Computed values

crystal & symmetry & system & theory & result & lab value \\
\hline
manganese monotelluride & P4/nmm, No. 129 & - & HSE06 & calculated direct band gap 2.41 eV; calculated energy gap including spin-orbit interaction 1.99 eV & MnTe (NiAs type, P63/mmc): smallest direct gap = 1.3 eV (approximate); MnTe (P63/mmc): band gap = 1.27 eV \\
V2Nb2Eu & P2_1/c, No. 14 & - & r²SCAN & mean atomic volume 21.3 Å^3/atom & - \\
RuCo3Lu2(10-11) surface & P6_3/mmc, No. 194 & - & r²SCAN & E_vac − EF 3.18 eV & - \\
niobium(IV) fluoride & C2/m, No. 12 & - & r2SCAN+rVV10 & mean atomic volume 11.0 Å^3/atom & - \\
VTa2N5 & Pm, No. 6 & - & r²SCAN & D_calc 9.31 g/cm3; E_hull (compound itself excluded from the hull) 123 meV per atom; cohesion energy 6.63 eV atom⁻¹; DOS at the Fermi level 0.25 per eV per atom & - \\
Nb5Os3K8O24 & Pm-3m, No. 221 & - & r²SCAN & magnetization allowing for noncollinear spins 0.00 T; resultant moment per magnetic site with spin orientations relaxed 0.00 μB & - \\
ScMn7S8 & Fm-3m, No. 225 & - & r²SCAN & shear modulus G 48 GPa; modulus of elasticity 121 GPa & - \\
Al4GeC2 & P-3m1 & - & r²SCAN & total magnetic moment per atom 0.00 μB/atom & - \\
BiAlK & Pbcm, No. 57 & - & r²SCAN & D_calc 4.45 g/cm3; E_hull (compound itself excluded from the hull) 65 meV per atom; cohesion energy 2.54 eV atom⁻¹; DOS at the Fermi level 0.07 per eV per atom & - \\
TiCa2Se4 & Fd-3m, No. 227 & - & r²SCAN & mean atomic volume 27.6 Å^3/atom & - \\
sodium tellurate(VI) & Pbcn, No. 60 & - & r2SCAN+rVV10 & shear modulus G 36 GPa; modulus of elasticity 93 GPa & - \\
LaLiGe & F-43m, No. 216 & no spin & r²SCAN & bulk modulus K 55 GPa & - \\
AlRu4Fe2Ge & R-3m, No. 166 & - & r²SCAN & enthalpy of formation -0.32 eV atom⁻¹ & - \\
LuBaRbSeO6 & F-43m, No. 216 & - & r²SCAN & total magnetic moment per atom 0.00 μB/atom & - \\
Sc2WCoOs4B2 & P4/mbm & - & PBEsol & bulk modulus K 285 GPa & - \\
Ru2VO5 & Pmn21 & - & r2SCAN+U & enthalpy of formation -1.60 eV atom⁻¹ & - \\